First-principles data

## tetragonal beryllium hydride(111) slab (space group P4_2/mnm)
r2SCAN results
remark: may be polar
surface energy: 1.39 J/m2

## orthorhombic nitrosyl tetrafluoroborate (space group Pnma)
r2SCAN+rVV10 results
volume: 11.2 Å³/atom

## hexagonal ScIr3B (space group P-6m2)
r2SCAN results
volume: 14.1 Å³/atom
measured: ScIr3B (Pm-3m): volume 12.79 Å³/atom (diffraction)

## triclinic Cu4Mo5O17 (space group P-1)
r2SCAN results
formation energy: -1.72 eV/atom

## rhombohedral RbRhS2 (space group R-3m)
HSE06 results
calculated band gap: 2.19 eV

## cubic Zn4Be3Si3O13 (space group P-43n)
r2SCAN results
formation energy: -2.53 eV/atom

## trigonal MoTe3O9 (space group P31c)
r2SCAN+rVV10, Reuss's bound at 300 K results
Reuss bulk modulus at 300 K by r2SCAN: 48.1 GPa

## Ni2In-type Cs2Pt (space group P63/mmc)
r2SCAN results
calculated Kane energy of the transition across the least direct gap: 0.55 eV
calculated height of the onset of absorption above the band gap: 0.41 eV